Calculated properties

With r2SCAN, we obtain for Cs4Rb2(O2)3 [Immm] a magnetic moment per atom of 0.00 μB per atom.

With GW (G0W0@r²SCAN), we obtain for LiB6C [Amm2, orthorhombic] a theoretical energy gap of 2.41 eV.

Calculations on Rb3TeF [Pm-3m, cubic] with r2SCAN yield a volume per atom of 33.7 A^3/atom.

With r²SCAN+U, we obtain for LaGaF6 [R-3] (no spin) a formation energy of -3.68 eV atom⁻¹.

With PBE, we obtain for Pt3TlInSe2 [R-3m, rhombohedral] a magnetic moment per atom of 0.00 μB per atom.

With a learned potential, which relaxed it where DFT didn't, we obtain for LuRhZn4 [P-6m2, hexagonal] an equilibrium volume predicted by a machine-learned interatomic potential of 16.28 A^3/atom, a ΔEf (MLIP-only relaxation) of -0.433 eV atom⁻¹ and a MLIP E_hull (MLIP-relaxed structure) of 56 meV atom⁻¹.

As measured, TiFe (Pm-3m) has a volume of 13.18 Å³/atom (diffraction). Calculations on TiFe [Pm-3m, cubic] with r2SCAN yield a volume per atom of 12.7 A^3/atom.

Calculations on LiHfS2 [P-3m1] with r²SCAN+rVV10 yield a density of 6.06 g/cm^3, an energy above the convex hull of competing phases of 26 meV atom⁻¹, a cohesive energy of 5.34 eV atom⁻¹ and a DOS at the Fermi level of 0.29 per eV per atom.